DFT results

Compound	Space group	System	Method	Remark	Result	experiment
As1 Li2 Na1	R3m, No. 160	-	SG4	-	enthalpy of formation -0.50 eV/atom	-
Lu2 O7 Ti2	C2/m, No. 12	-	r²SCAN	-	calculated band gap E_g 4.13 eV	-
As1 Bi1 Rh2 Ti2	P-4m2, No. 115	-	GGA-PBEsol	-	elastic tensor component C13 124.2 GPa; elastic tensor component C33 214.3 GPa; elastic tensor component C44 54.96 GPa; ν_H 0.349; polycrystalline P-wave velocity 4.991 km s⁻¹; aggregate shear-wave velocity V_S 2.405 km s⁻¹	-
Ag2 Te1	Cmcm, No. 63	-	r²SCAN	-	crystal density 7.113 g/cm³; ⟨d_NN⟩ 2.711 angstrom; b-axis lattice constant 8.574 angstrom; cell length c 7.947 angstrom; Te-site bond length averaged over the 5 nearest neighbours 2.743 angstrom	Ag2 Te1 (hessite, orthorhombic, P21/c): density = 8.35 g/cm³ (calculated from X-ray cell)
Cd1 Hg1 S6 Zn4	P3m1, No. 156	-	r2SCAN-L	-	calculated minimum direct band gap 0.932 eV	-
Ag1 La1 Ni1 Zn1	R3m, No. 160	-	PET-OMat-S (machine-learned potential)	-	lowest optical-branch frequency at the BZ center (negative for an imaginary mode) 90.61 cm-1	-
Fe1 Mg1 O2	P4/mmm, No. 123	-	GGA-PBEsol	-	magnetization M 1.00 μB/atom	-
hexagonal diamond Si	P63/mmc, No. 194	-	DFT-LDA	-	calculated band gap E_g 0.27 eV	band gap = 1.2 eV (4-layer polytype, optical transmission)
B1 Br1 Cd2 Cl1 Cs1 O3	R3, No. 146	-	HSE	-	crystal density 3.483 g/cm³; ⟨d_NN⟩ 2.043 angstrom; unit-cell edge length a 5.285 angstrom; cell length c 31.45 angstrom; Cs-site bond length averaged over the 6 nearest neighbours 3.555 angstrom	-
Al2 Pd1	Fm-3m, No. 225	-	HSE	without LO-TO splitting	ω_max(Γ) 277 cm-1	-
Al2 As1 In2 N2 P1	P1, No. 1	-	AM05	doubtful: it includes the strain energy of another functional's geometry	mixing energy relative to In4N2PAs and Al4N2PAs in the I-4 structure -10.41 meV per atom	-
rock-salt ZrN	Fm-3m	+1.6% biaxial strain in the (110) plane	HSE	-	electronic density of states near the Fermi level (within about 0.2 eV) 0.284 states/eV per atom; ⟨v_F⟩ 11.66 10⁵ m/s	-
TiWRhGa	Imm2	-	r²SCAN	-	crystal density 11.36 g/cm³; ⟨d_NN⟩ 2.676 angstrom; average distance from W to its 8 nearest neighbors 2.677 angstrom	-
As1 Ga1 Te2	R-3m, No. 166	-	PET-OMat-S (machine-learned potential)	-	enthalpy of formation -0.09 eV/atom	-
Li1 Zr3	Cmcm, No. 63	-	PET-MAD-S 1.6 (machine-learned potential)	-	bulk modulus B 60 GPa	-
Br6 K1 Pb1 Tl1	P312, No. 149	-	HSE	without LO-TO splitting	ω_max(Γ) 147 cm-1	-
Ga6 S1 Se5	P3m1, No. 156	under uniaxial strain of +1.6% in the [1-100] direction	r²SCAN	-	calculated band gap E_g 1.32 eV	-
B1 In2 N1 P2	Cm, No. 8	-	AM05	-	calculated band gap E_g 0.00 eV	-
InGa5B2Sb8	R3m	-	HISS+SOC	doubtful: the gap is so narrow that the bands may be crossed or inverted	calculated minimum direct band gap 0.058 eV	-
Cu2 Ga2 S1 Se1 Te2	C2, No. 5	-	vdW-DF3-opt2	-	mixing energy relative to CuGaSTe and CuGaSeTe in the I212121 structure -1.891 meV per atom	-
Cu2 Ge1 S1 Te2	Imm2, No. 44	-	HSE	-	electronic density of states near the Fermi level (within about 0.2 eV) 0.127 states/eV per atom; Hill-averaged shear modulus G_H 26.10 GPa; aggregate Young's modulus Y (VRH) 68.23 GPa; ν_H 0.307; polycrystalline P-wave velocity 4.084 km s⁻¹; aggregate shear-wave velocity V_S 2.154 km s⁻¹	-
V2Ga	I4/mmm	on the lattice of V2Al	r²SCAN	-	⟨d_NN⟩ 2.572 angstrom; Ga-site bond length averaged over the 14 nearest neighbours 2.830 angstrom	-
As2 B3 In1 Sb2	Amm2, No. 38	-1.5% (001) biaxial strain	TM	doubtful: it relaxed to a cell whose proportions differ from the given one's by over 8%	electronic density of states near the Fermi level (within about 0.2 eV) 0.177 states/eV per atom; strain energy E_s 3.625 meV per atom; average in-plane normal stress (+ tensile, − compressive) -2.208 GPa	-
Cl2 F2 K1 Mn1	P4/mmm, No. 123	-	HSE03	-	magnetization M 0.67 μB/atom	-